compound; space group; case; functional; remark; result; measured
WC-type niobium nitride; -; (11-20) slab, 5.9-Å-thick slab; DFT-PBEsol; -; E_vac − E_F 4.1 eV; NbN (phase not stated): work function = 3.92 eV
ordered Ga0.5Al0.5P; R3m; (11-20) slab, 3.9-Å-thick slab; HSE06@PBE; -; E_vac − E_CBM 3.5 eV; -
InAl3N3P; Cm; neutral antisite indium on the aluminum sublattice (site 1 of 3), 24-atom host supercell, chemical potentials taken from the elemental phases; PET-MAD-S 1.6 (machine-learned potential); -; formation energy E_f 2.0 eV; -
KNaPdH4; I-4m2; -; DFT-PBEsol; -; "G_Hill 8.22 GPa; E_VRH 21.52 GPa; highest Gamma-point phonon wavenumber of the calculated cell 1874 cm⁻¹; ΔE_mix vs. I4/mmm Na2PdH4 and I4/mmm K2PdH4 25.04 meV per atom; Poisson's ratio from the Hill-averaged bulk and shear moduli 0.310; longitudinal sound speed in the polycrystalline material 3.377 km/s"; -
Al4HfZrC5; R3m; neutral aluminum vacancy (site 4 of 4), 33 atoms per supercell; DFT-PBE; -; "average nearest-neighbor outward relaxation at the defect site 0.140 Å; largest atomic shift in the host crystal 0.145 Å"; -
ordered Mg2Si0.5Ge0.5; P4/mmm; (101) slab, 14.5-Å-thick slab; DFT (LDA); -; surface energy γ 0.7 J m⁻²; -
CdZn2S2Se; Imm2; (100) slab, 8.0-Å-thick slab; DFT-PBE; -; surface energy γ 0.3 J m⁻²; -
ordered CdSe0.5S0.5; Pmn2_1; (100) slab, 8.6-Å-thick slab; HSE06@PBE; -; theoretical minimum direct band gap 2.319 eV; -
ordered W0.5Mo0.5N; P-3m1; (10-10) slab, 4.9-Å-thick slab; DFT-PBE; doubtful: it includes the strain energy of another functional's geometry; surface energy γ 1.7 J m⁻²; -
NaYS2 (sodium yttrium sulfide); R-3m; (11-20) slab, 9.8-Å-thick slab; HSE06@PBE; -; theoretical bandgap energy 3.0 eV; NaYS2 (R-3m): band gap = 4.01 eV (doped, band edge in photoluminescence excitation)
ZrNBr; R-3m; sheet, 3 layers; PBE+D3(BJ); -; E_vac − E_CBM 4.6 eV; -
orthorhombic MnP; Pnma; -; DFT (LDA); -; net spin moment 0.6 μ_B/atom; "saturation moment per atom = 0.645 μB (MnP type, in a saturating field, ferromagnetic state; metamagnetic below 50 K)"